Relaxed structures from a DFT study of Er on Be's site in BeO (P63mc)

They can include metastable forms and reference structures, such as a clean host or a free molecule. Learned potentials proposed many of the starting structures, and made any amorphous part.

A periodic cell (Be51ErO52, charge -4, net moment 1 μB), relaxed in DD-RSH-CAM with forces of up to 0.18 eV/Å left:
104
Lattice="6.7271 6.991 0 -2.6908 9.3213 0 4.0363 2.3303 8.741" pbc="T T T"
Be 1.393 4.024 0.04
Be 0.142 10.829 0.042
Be 5.268 6.118 0.086
Be -1.254 8.46 0.07
Be 3.882 8.528 0.101
Be 5.371 11.026 0.069
O 4.036 3.878 1.634
O 0 6.202 1.647
O 2.684 6.257 1.617
O 1.308 8.55 1.647
O 2.695 10.86 1.62
O 4.049 13.212 1.62
O 1.377 3.921 1.702
O 5.393 6.168 1.734
O -1.353 8.504 1.728
O 0.027 10.88 1.703
O 5.351 10.903 1.73
O 3.967 8.587 1.764
O 6.72 8.553 1.977
Be 4.019 5.476 2.131
Be 2.729 12.403 2.091
Be 2.672 3.094 2.164
Be 1.349 5.459 2.196
Be -0.012 7.757 2.214
Be 2.655 7.793 2.214
Be 1.349 10.097 2.197
Be 4.021 10.115 2.227
Be 5.376 12.44 2.204
Be 4.029 14.735 2.218
Be 5.349 7.766 2.253
Be -1.343 10.081 2.263
Be 6.72 10.126 2.26
O 2.648 3.087 3.743
O 3.998 5.51 3.688
O 2.75 12.379 3.661
O 1.333 5.468 3.813
O -0.019 7.765 3.824
O 2.663 7.781 3.824
O 1.352 10.086 3.814
O 5.372 12.434 3.82
O 4.017 14.739 3.843
O 8.069 7.735 3.877
O 5.343 7.762 3.885
O 4.037 10.092 3.85
O 6.704 10.135 3.877
Be 4.054 3.894 3.99
Be 1.327 3.914 4.38
Be 2.668 6.23 4.361
Be 5.351 6.208 4.371
Be 1.322 8.533 4.43
Be 4.008 8.54 4.396
Be 6.716 8.552 4.38
Be -0.002 10.851 4.379
Be 2.684 10.861 4.355
Be 5.365 10.893 4.398
Be 4.019 13.186 4.363
Be 6.707 13.215 4.431
Be 5.366 15.513 4.413
O 4.179 3.963 5.426
O 2.745 6.238 5.934
O 9.366 8.496 5.931
O 2.723 10.864 5.933
O 8.009 10.878 5.933
O 5.401 6.247 5.974
O 1.319 8.385 5.966
O 4.022 8.543 6.019
O 6.713 8.561 6.018
O 5.347 10.874 6.018
O 4.021 13.187 5.967
O 6.567 13.259 5.966
O 5.333 15.529 6.025
Be 3.069 3.329 6.363
Be 4.017 5.242 6.383
Be 2.51 12.512 6.383
Be 2.629 7.742 6.513
Be 5.376 7.762 6.535
Be 8.091 7.761 6.524
Be 3.99 10.101 6.536
Be 6.742 10.143 6.528
Be 5.372 12.455 6.521
Be 6.725 14.72 6.497
Be 3.945 14.698 6.559
Be 1.303 10.888 6.789
Be 8.752 12.014 6.793
O 6.717 5.404 8.244
O 8.027 7.661 8.199
O 2.619 7.862 8.196
O 5.459 7.854 8.19
O 4.046 9.999 8.201
O 6.616 10.15 8.193
O 5.501 12.444 8.198
O 6.732 14.758 8.206
O 8.149 12.42 8.29
O 8.049 17.164 8.287
O 4.055 5.968 8.395
O 3.146 12.175 8.391
Er 4.007 3.877 8.465
O 8.925 9.836 8.55
Be 4.046 8.505 8.704
Be 6.757 8.608 8.695
Be 5.322 10.889 8.703
Be 6.799 13.197 8.681
Be 5.366 15.487 8.703
Be 8.049 15.603 8.676

A periodic cell (Be51ErO52, charge -5), relaxed in DD-RSH-CAM with forces of up to 0.12 eV/Å left:
104
Lattice="6.7271 6.991 0 -2.6908 9.3213 0 4.0363 2.3303 8.741" pbc="T T T"
Be 1.375 4.031 0.01
Be 5.352 11.031 0.022
Be 5.264 6.111 0.116
Be -1.243 8.444 0.106
Be 3.899 8.531 0.107
Be 0.154 10.814 0.076
O 1.321 3.93 1.632
O 4.017 3.885 1.619
O 0.016 6.217 1.641
O 2.701 6.251 1.648
O 2.709 10.864 1.595
O 4.082 13.224 1.583
O 1.327 8.569 1.665
O 0.047 10.89 1.713
O 5.375 10.904 1.668
O 5.383 6.143 1.774
O -1.342 8.499 1.754
O 3.968 8.595 1.766
O 6.722 8.538 1.93
Be 2.758 12.414 2.032
Be 2.635 3.109 2.116
Be 4.022 5.447 2.183
Be 1.347 5.471 2.189
Be 0.009 7.774 2.23
Be 2.668 7.804 2.234
Be 5.349 7.763 2.241
Be 1.371 10.13 2.226
Be 6.702 10.108 2.243
Be 5.395 12.442 2.181
Be 4.046 14.735 2.239
Be -1.333 10.089 2.26
Be 4.023 10.125 2.258
O 2.849 12.458 3.547
O 2.548 3.137 3.664
O 4.015 5.44 3.797
O 1.341 5.489 3.797
O 0.016 7.792 3.82
O 2.685 7.792 3.837
O 1.323 10.149 3.841
O 4.097 10.085 3.833
O 6.69 10.135 3.842
O 5.414 12.442 3.788
O 5.355 7.756 3.874
O 8.073 7.775 3.871
O 4.054 14.765 3.853
Be 4.038 3.847 3.953
Be 1.287 3.933 4.349
Be 4.066 13.202 4.316
Be 2.672 6.238 4.391
Be 5.395 6.218 4.394
Be 1.343 8.581 4.443
Be 4.027 8.591 4.391
Be 6.718 8.562 4.371
Be -0.03 10.922 4.41
Be 5.344 10.886 4.384
Be 6.72 13.24 4.42
Be 5.4 15.552 4.45
Be 2.382 11.181 4.566
O 1.501 12.472 5.208
O 7.905 10.932 5.888
O 4.028 13.119 5.902
O 6.564 13.292 5.948
O 2.727 6.276 5.96
O 5.406 6.308 5.971
O 1.346 8.422 5.974
O 4.055 8.535 6.028
O 6.717 8.586 6.011
O 9.343 8.562 5.998
O 5.346 10.873 6.019
O 5.48 15.63 5.987
O 2.748 10.745 6.05
Be 3.145 3.164 6.327
Be 2.5 12.517 6.391
Be 2.639 7.781 6.511
Be 5.413 7.792 6.528
Be 8.1 7.761 6.527
Be 6.721 10.158 6.518
Be 5.379 12.467 6.492
Be 6.715 14.769 6.463
Be 4.054 5.497 6.631
Be 4.024 10.076 6.551
Be 6.061 5.016 6.719
Be 8.771 11.945 6.693
Be 1.349 10.817 6.855
O 4.033 5.99 8.204
O 8.021 7.666 8.216
O 2.63 7.879 8.195
O 5.467 7.861 8.205
O 4.073 10.002 8.23
O 6.632 10.148 8.206
O 5.505 12.445 8.188
O 6.73 14.759 8.209
O 6.666 5.376 8.264
O 8.174 12.399 8.257
O 8.046 17.15 8.332
Er 4.033 3.882 8.404
O 3.153 12.158 8.478
O 8.958 9.841 8.599
Be 4.059 8.524 8.714
Be 6.772 8.608 8.709
Be 5.339 10.9 8.716
Be 6.812 13.19 8.654
Be 5.34 15.477 8.656
Be 8.051 15.598 8.679

A periodic cell (Be51ErO52, charge -1, net moment 2 μB), relaxed in DD-RSH-CAM with forces of up to 0.17 eV/Å left:
104
Lattice="6.7271 6.991 0 -2.6908 9.3213 0 4.0363 2.3303 8.741" pbc="T T T"
Be 1.314 13.154 0.007
Be 1.407 4.067 0.054
Be 5.329 11.079 0.052
O -1.348 8.54 1.639
O 1.34 8.542 1.647
O 4.034 8.548 1.642
O 0.005 10.855 1.64
O 2.7 10.872 1.646
O 1.366 3.917 1.684
O 4.033 3.867 1.661
O 0.005 6.213 1.655
O 2.711 6.229 1.664
O 5.367 6.214 1.653
O 5.364 10.915 1.682
O 4.023 13.227 1.651
O 6.725 8.582 1.873
Be 2.686 3.091 2.186
Be 4.037 5.423 2.213
Be 1.36 5.46 2.204
Be -0.004 7.769 2.184
Be 2.696 7.776 2.187
Be 5.384 7.783 2.216
Be -1.359 10.102 2.211
Be 1.348 10.091 2.176
Be 4.043 10.099 2.182
Be 6.726 10.124 2.243
Be 2.694 12.422 2.183
Be 5.379 12.454 2.2
Be 4.025 14.774 2.179
O 2.664 3.069 3.81
O 1.357 5.452 3.835
O -0.004 7.76 3.833
O 2.693 7.777 3.826
O 1.347 10.081 3.811
O 4.052 10.083 3.82
O 2.718 12.395 3.805
O 5.396 12.436 3.831
O 4.027 14.756 3.823
O 4.034 5.403 3.868
O 8.073 7.73 3.851
O 5.357 7.755 3.857
O 6.72 10.129 3.868
Be 6.727 8.543 4.349
Be 2.701 10.837 4.348
Be 4.045 13.202 4.343
Be 4.035 3.785 4.4
Be 1.345 3.892 4.356
Be 2.703 6.222 4.375
Be 5.372 6.209 4.382
Be 1.337 8.539 4.361
Be 4.038 8.539 4.378
Be -0.013 10.834 4.359
Be 5.379 10.882 4.376
Be 6.742 13.205 4.383
Be 5.366 15.512 4.386
O 4.038 3.47 5.931
O 2.676 6.314 5.994
O 5.409 6.295 6.002
O 1.315 8.547 6.003
O 4.051 8.537 6.026
O 6.743 8.565 6.005
O 2.733 10.75 5.967
O 5.38 10.875 6.019
O 8.051 10.885 5.969
O 4.074 13.186 5.959
O 6.754 13.197 6.022
O 5.347 15.483 6.027
O 6.67 17.746 5.973
Be 8.044 7.706 6.548
Be 9.32 9.99 6.459
Be 1.327 10.092 6.519
Be 6.728 10.112 6.54
Be 2.791 12.313 6.452
Be 5.415 12.427 6.543
Be 2.656 7.833 6.554
Be 5.423 7.819 6.554
Be 4.056 10.065 6.555
Be 8.161 12.414 6.566
Be 3.956 14.709 6.568
Be 6.71 14.743 6.551
Be 4.038 5.774 6.684
O 9.035 9.847 8.069
O 3.071 12.171 8.059
O 6.683 5.397 8.233
O 8.021 7.662 8.213
O 2.599 7.918 8.207
O 5.476 7.886 8.21
O 4.078 10.023 8.209
O 6.667 10.132 8.2
O 5.485 12.432 8.201
O 8.134 12.441 8.227
O 6.716 14.759 8.211
O 8.042 17.141 8.19
Er 4.042 4.012 8.337
O 4.037 6.092 8.25
Be 4.057 8.538 8.736
Be 9.318 8.468 8.728
Be 6.763 8.59 8.739
Be 2.766 10.794 8.721
Be 7.992 10.844 8.725
Be 5.37 10.87 8.73
Be 4.131 13.138 8.724
Be 6.772 13.206 8.739
Be 8.022 15.607 8.738

A periodic cell (Be51ErO52, charge -2, atomic moments summing to 0.8 μB), relaxed in r2SCAN with forces of up to 0.37 eV/Å left:
104
Lattice="6.7271 6.991 0 -2.6908 9.3213 0 4.0363 2.3303 8.741" pbc="T T T"
Be 5.282 6.123 0.006
Be 3.952 8.517 0.008
Be 1.415 4.056 0.058
Be 5.333 11.068 0.067
O 0.003 6.218 1.649
O -1.356 8.548 1.635
O 1.335 8.55 1.643
O -0.007 10.858 1.631
O 2.692 10.87 1.636
O 4.024 13.231 1.639
O 1.372 3.922 1.691
O 4.029 3.867 1.653
O 2.707 6.233 1.664
O 5.364 6.202 1.668
O 4.027 8.547 1.659
O 5.36 10.92 1.695
O 6.713 8.587 1.835
Be 2.684 3.094 2.188
Be 4.029 5.42 2.219
Be 1.354 5.467 2.212
Be -0.008 7.777 2.185
Be 2.688 7.781 2.192
Be 5.378 7.777 2.211
Be -1.366 10.109 2.205
Be 1.343 10.101 2.173
Be 4.036 10.103 2.182
Be 6.722 10.131 2.227
Be 2.697 12.418 2.163
Be 5.378 12.459 2.201
Be 4.023 14.772 2.184
O 2.659 3.079 3.801
O 1.347 5.465 3.831
O 8.061 7.746 3.842
O -0.011 7.784 3.817
O 2.683 7.792 3.819
O 1.338 10.097 3.809
O 4.048 10.084 3.817
O 2.734 12.394 3.771
O 5.388 12.438 3.816
O 4.024 14.761 3.821
O 4.023 5.398 3.865
O 5.353 7.753 3.852
O 6.712 10.127 3.853
Be 2.697 10.842 4.35
Be 4.046 13.204 4.338
Be 4.051 3.777 4.381
Be 1.332 3.908 4.357
Be 2.68 6.235 4.386
Be 5.357 6.201 4.391
Be 4.033 8.542 4.38
Be 1.325 8.551 4.365
Be 6.718 8.55 4.358
Be -0.02 10.858 4.383
Be 5.377 10.89 4.372
Be 6.729 13.22 4.42
Be 5.36 15.526 4.393
O 4.12 3.376 5.863
O 8.026 10.865 5.944
O 4.057 13.184 5.947
O 5.386 6.272 6.002
O 2.673 6.384 5.965
O 4.056 8.539 6.022
O 1.298 8.57 5.999
O 6.726 8.567 6.007
O 2.754 10.717 5.968
O 5.376 10.88 6.01
O 6.639 13.274 5.975
O 5.315 15.514 6.024
O 6.664 17.765 5.986
Be 2.815 12.292 6.431
Be 2.64 3.141 6.494
Be 8.042 7.728 6.548
Be 2.639 7.842 6.546
Be 1.312 10.112 6.513
Be 6.731 10.129 6.534
Be 5.438 12.453 6.519
Be 6.691 14.73 6.527
Be 5.407 7.796 6.551
Be 4.071 10.058 6.553
Be 3.936 14.705 6.556
Be 3.976 5.687 6.695
Be 8.736 12.118 6.75
O 9.027 9.827 8.137
O 3.054 12.18 8.053
O 6.678 5.39 8.231
O 8.013 7.654 8.217
O 2.602 7.915 8.202
O 5.475 7.885 8.206
O 4.075 10.027 8.209
O 6.662 10.137 8.2
O 5.476 12.433 8.195
O 6.715 14.762 8.206
O 8.042 17.143 8.193
Er 4.013 3.991 8.325
O 4.05 6.072 8.299
O 8.14 12.435 8.279
Be 4.055 8.53 8.731
Be 6.766 8.595 8.735
Be 2.752 10.795 8.718
Be 5.366 10.881 8.723
Be 4.126 13.143 8.714
Be 6.78 13.201 8.702
Be 5.349 15.476 8.737
Be 8.02 15.602 8.727
